Simulation summary

SnPt$_3$Te$_8$ (No. 164), +1% biaxial strain parallel to (0001) by SG4 -> electronic DOS in a window of about ±0.4 eV centered on the Fermi energy 0.402 states/eV per atom
WTa$_3$Te$_8$ (No. 187) by DFT (LDA) -> electronic DOS in a window of about ±0.4 eV centered on the Fermi energy 0.598 states/eV per atom
NiPtAg$_4$Cu$_{10}$ (No. 6) by DFT (r2SCAN) -> electronic DOS in a window of about ±0.4 eV centered on the Fermi energy 0.371 states/eV per atom
SrLa$_3$Mg$_4$ (No. 123) by DFT-PBEsol -> electronic DOS in a window of about ±0.4 eV centered on the Fermi energy 1.048 states/eV per atom
TaW$_3$S$_3$Se$_5$ (No. 156) by r²SCAN+rVV10 -> electronic DOS in a window of about ±0.4 eV centered on the Fermi energy 0.194 states/eV per atom
V$_5$S$_8$ (No. 12), +1% biaxial strain parallel to (100) by DFT-PBEsol -> electronic DOS in a window of about ±0.4 eV centered on the Fermi energy 0.697 states/eV per atom, spin polarization ratio near the Fermi energy 18.08 %, maximum local spin moment 1.400 μ_B, E$_{strained}$ − E$_{unstrained}$ 1.696 meV/atom, mean in-plane stress (negative in compression) 1.938 GPa [experiment: unstrained V5S8 (C2/m): ordered moment = 1.5 μB (for V, neutron diffraction)]
InSnBi (P-43m) by TM (remark: doubtful) -> electronic DOS in a window of about ±0.4 eV centered on the Fermi energy 0.576 states/eV per atom
TaTiW2 (Fm-3m) by DFT-PBEsol -> electronic DOS in a window of about ±0.4 eV centered on the Fermi energy 1.120 states/eV per atom
Ga$_2$AlN$_2$P (No. 186) by hybrid DFT (HSE06) -> electronic DOS in a window of about ±0.4 eV centered on the Fermi energy 0.035 states/eV per atom
Al$_{10}$N$_8$AsP (No. 21) by DFT-PBEsol -> electronic DOS in a window of about ±0.4 eV centered on the Fermi energy 0.111 states/eV per atom
Nb5Si3 (I4/mcm) by HISS -> electronic DOS in a window of about ±0.4 eV centered on the Fermi energy 0.312 states/eV per atom
CuNbMo$_{14}$ (No. 65), under 8 GPa pressure by HLE17 -> electronic DOS in a window of about ±0.4 eV centered on the Fermi energy 0.774 states/eV per atom
Sr$_2$AgHgBi$_2$ (No. 156), -0.75% biaxial strain parallel to (0001) by DFT-PBEsol -> electronic DOS in a window of about ±0.4 eV centered on the Fermi energy 0.292 states/eV per atom, E$_{strained}$ − E$_{unstrained}$ 0.699 meV/atom, mean in-plane stress (negative in compression) -0.605 GPa
ZrNb$_2$AlC$_2$ (No. 194) by DFT (r2SCAN) -> electronic DOS in a window of about ±0.4 eV centered on the Fermi energy 0.285 states/eV per atom
Zr$_2$Fe$_8$SiGe$_3$ (No. 38), magnetic ordering: ferromagnetic by HISS -> electronic DOS in a window of about ±0.4 eV centered on the Fermi energy 0.242 states/eV per atom, spin polarization ratio near the Fermi energy -36.66 %, maximum local spin moment 3.186 μ_B
NbCu$_6$Al$_5$ (No. 65) by DFT (r2SCAN) -> electronic DOS in a window of about ±0.4 eV centered on the Fermi energy 0.360 states/eV per atom
B$_5$AlP$_5$As (No. 156), uniaxial strain ∥ [11$\bar{2}$0]: -1.5% by DFT-PBEsol -> electronic DOS in a window of about ±0.4 eV centered on the Fermi energy 0.139 states/eV per atom, E$_{strained}$ − E$_{unstrained}$ 2.531 meV/atom, σ (uniaxial, tension positive) -4.313 GPa
V$_6$MnCo (No. 65), Cmmm ordered phase by hybrid DFT (HSE06) -> electronic DOS in a window of about ±0.4 eV centered on the Fermi energy 0.662 states/eV per atom
Cs$_3$RbIr$_2$Cl$_2$Br$_{10}$ (No. 25), under 4 GPa pressure by DFT (r2SCAN) -> electronic DOS in a window of about ±0.4 eV centered on the Fermi energy 0.531 states/eV per atom, maximum local spin moment 0.569 μ_B
In4Sn4SbAs3 (P-43m) by hybrid DFT (HSE06) (remark: doubtful) -> electronic DOS in a window of about ±0.4 eV centered on the Fermi energy 0.340 states/eV per atom
Fe13Ge3 (Pm-3m) by HSEsol -> electronic DOS in a window of about ±0.4 eV centered on the Fermi energy 0.346 states/eV per atom, spin polarization ratio near the Fermi energy -33.07 %, maximum local spin moment 3.084 μ_B
WPtGe (No. 62), using the TiPtGe cell parameters by HSE03+SOC -> electronic DOS in a window of about ±0.4 eV centered on the Fermi energy 0.391 states/eV per atom
La2BiTe (Cmme), +1.5% biaxial strain in the (001) plane by r²SCAN+SOC -> electronic DOS in a window of about ±0.4 eV centered on the Fermi energy 0.533 states/eV per atom
Ca$_2$CoAu$_3$ (No. 12) by DFT (r2SCAN) -> electronic DOS in a window of about ±0.4 eV centered on the Fermi energy 0.498 states/eV per atom, G$_{VRH}$ 31.03 GPa, modulus of elasticity (Hill average) 82.89 GPa, frequency of the highest optical mode at Γ in the computed cell 218.9 cm^-1, maximum local spin moment 1.950 μ_B, ν (Hill average) 0.336
FePd$_2$Zn (No. 139), all spins aligned parallel by hybrid DFT (HSE06) -> electronic DOS in a window of about ±0.4 eV centered on the Fermi energy 0.177 states/eV per atom, spin polarization ratio near the Fermi energy -18.09 %, maximum local spin moment 3.452 μ_B
Ta2NbWSe8 (Pmm2) by r²SCAN-L -> electronic DOS in a window of about ±0.4 eV centered on the Fermi energy 0.561 states/eV per atom
ZrTiIr$_4$Cu$_2$ (No. 123), +1% biaxial strain parallel to (100) by DFT (r2SCAN) -> electronic DOS in a window of about ±0.4 eV centered on the Fermi energy 0.714 states/eV per atom, E$_{strained}$ − E$_{unstrained}$ 2.761 meV/atom, mean in-plane stress (negative in compression) 3.227 GPa
CrN (No. 139), -3% strain along the [100] axis, no transverse cell relaxation by DFT (r2SCAN) -> electronic DOS in a window of about ±0.4 eV centered on the Fermi energy 0.121 states/eV per atom, maximum local spin moment 2.498 μ_B, E$_{strained}$ − E$_{unstrained}$ 16.08 meV/atom, σ (uniaxial, tension positive) -18.46 GPa [experiment: unstrained CrN (orthorhombic, Pnma): ordered moment = 2.4 μB (for Cr)]
Sc$_3$Hf$_2$NbIr$_6$ (No. 65) by BEEF-vdW -> electronic DOS in a window of about ±0.4 eV centered on the Fermi energy 0.701 states/eV per atom
4Hb-TaSe$_2$, -2.4% strain along the [11$\bar{2}$0] axis, no transverse cell relaxation by vdW-DF2 -> electronic DOS in a window of about ±0.4 eV centered on the Fermi energy 0.567 states/eV per atom
Rh2O3(II)-type Fe$_2$O$_3$, -2.25% biaxial strain parallel to (100) by BEEF-vdW -> electronic DOS in a window of about ±0.4 eV centered on the Fermi energy 1.237 states/eV per atom, spin polarization ratio near the Fermi energy -25.84 %, maximum local spin moment 3.397 μ_B [experiment: unstrained Fe2O3 (α, corundum, R-3c): ordered moment = 5 μB (for Fe, approximate, neutron diffraction)]
Fe$_{12}$Si$_5$ (No. 155) by DFT (r2SCAN) -> electronic DOS in a window of about ±0.4 eV centered on the Fermi energy 0.542 states/eV per atom, spin polarization ratio near the Fermi energy -52.09 %, maximum local spin moment 2.762 μ_B